Simulation summary

Compound	Symmetry	Case	expt.	Method	Remark	Result
ScLiAlSn	Pmmm, no. 47	in the unit cell of ScAgAlSn	-	DFT-PBEsol	-	K0 62 GPa
BiGaWO6	P312, no. 149	-	-	DFT-r2SCAN	-	K0 151 GPa
TaHfW2	Fm-3m, no. 225	in the unit cell of TaNbW2	-	HSEsol	-	DOS near EF (about ±0.2 eV) 0.850 states/eV per atom; mean magnitude of the group velocity on the Fermi surface 7.322 10⁵ m/s
MgAu2SiTe4	I-42m	-	-	SCAN	doubtful: the gap is so narrow that the bands may be crossed or inverted	computed minimum direct band gap 0.035 eV
TeSe	P63mc, no. 186	-	-	DFT-r2SCAN	-	formation enthalpy 0.4 eV/atom
Zr3TiC2Sn2	P3m1, no. 156	uniaxially strained by +1.2% along [11-20]	-	DFT-PBEsol	-	DOS near EF (about ±0.2 eV) 0.428 states/eV per atom; strain-induced change in total energy 1.377 meV/atom; uniaxial stress (tension positive) 2.166 GPa
Fe3In2B2	Cmmm, no. 65	opposite spins on successive (100) layers	-	DFT-r2SCAN	-	net magnetic moment μ 0.0 μB per atom
YSc2Te3	P-3m1, no. 164	-	-	MACE-MPA-0 (machine-learned potential)	-	formation enthalpy -1.2 eV/atom
RbKCuP	P21/m, no. 11	-	-	LAK	doubtful: it includes the strain energy of another functional's geometry	formation enthalpy -0.5 eV/atom
Rb2SrCaAsP	Pm	+1.5% uniaxial strain along [100]	-	DFT-PBEsol	-	mh* (harmonic average over directions) 1.014 m_e; strain-induced change in total energy 0.588 meV/atom; uniaxial stress (tension positive) 0.386 GPa
C3H6CrN2O6	P21/m, no. 11	(001) plane strained biaxially by -1.5%	-	r2SCAN+rVV10	-	computed minimum direct band gap 1.578 eV
NiGe2	C2/m, no. 12	uniaxially strained by +3% along [100]	-	DFT-r2SCAN	-	DOS near EF (about ±0.2 eV) 0.329 states/eV per atom; strain-induced change in total energy 5.742 meV/atom; uniaxial stress (tension positive) 4.119 GPa
Ni2Cu2In5Bi	P3m1, no. 156	-	-	HSE12s+SOC	-	DOS near EF (about ±0.2 eV) 0.269 states/eV per atom
SnHg4S5	P3m1	-	-	DFT-r2SCAN	-	crystal density 6.538 g/cm3; mean nearest-neighbor separation 2.588 angstrom; lattice parameter a 4.199 angstrom; c 35.98 angstrom; Sn-site bond length averaged over the 4 nearest neighbours 2.808 angstrom
hexagonal HgO	-	-	HgO (Pnma): band gap 1.9 eV (powder)	r2SCAN0	-	computed band gap 3.0 eV
Ti6PtIn	Pm-3	-	-	SCAN+rVV10	-	formation enthalpy -0.5 eV/atom